DFT results

Y₄SrSe₅ (space group R-3m, no. 166), shear strain of +2.25% between the [0001] and [1-100] directions / r²SCAN / DOS within ~0.2 eV of EF: 0.378 states/eV per atom / E_strained − E_unstrained: 2.385 meV/atom / shearing stress: 1.362 GPa
Ga₅FeEr (space group P4/mmm, no. 123) / PET-OMat-S (machine-learned potential) / average volume per atom: 17 Å³ per atom
WPbBa₂O₆ (space group C2/m, no. 12) / TASK / theoretical energy gap: 2.9 eV
M'-TaYO₄ (space group P2/c, no. 13), shear strain of +2.4% between the [010] and [001] directions / GLLB-SC / theoretical min. direct gap: 7.117 eV; vs measured: unstrained TaYO4 (C2/c): optical gap = 5.0 eV (single crystal, absorption edge from Tauc plots of polarized transmittance)
DyCu2Pb (space group Fm-3m) / HISS / magnetic moment per atom: 1.2 μB/atom
AgPt₃ (space group Pmm2, no. 25) / LDA / DOS within ~0.2 eV of EF: 1.253 states/eV per atom / avg. Fermi velocity vF: 3.033 10⁵ m/s
InCdKCl₆ (space group P312, no. 149) / r²SCAN (remark: without LO-TO splitting) / highest optical phonon frequency at Γ: 269 cm⁻¹
Rh₂NpGe₂ (space group I4/mmm, no. 139) / r²SCAN / formation energy from the elements: -0.8 eV atom⁻¹
WIn₂O₆ (space group C2/m, no. 12), in the Bi₂WO₆ lattice / r²SCAN / theoretical energy gap: 1.5 eV
Ta8Co2AlGa (space group P422), -1% biaxial strain in the (001) plane / PBEsol / DOS within ~0.4 eV of EF: 0.794 states/eV per atom / E_strained − E_unstrained: 4.356 meV/atom / average in-plane stress (tensile positive): -4.346 GPa
GaAl₂P₂As (space group I4mm, no. 107), (110)-plane biaxial strain: +1% / r²SCAN / DOS within ~0.2 eV of EF: 0.393 states/eV per atom / E_strained − E_unstrained: 1.947 meV/atom / average in-plane stress (tensile positive): 1.865 GPa
MgHg₂SeTe₂ (space group P3m1, no. 156) / vdW-DF3-opt2 / c44: 10.47 GPa / Poisson's ratio (Hill): 0.360 / vL (polycrystal): 2.935 km s⁻¹ / S-wave velocity of the polycrystalline material: 1.371 km s⁻¹ / elastic Debye temperature θD: 143.6 K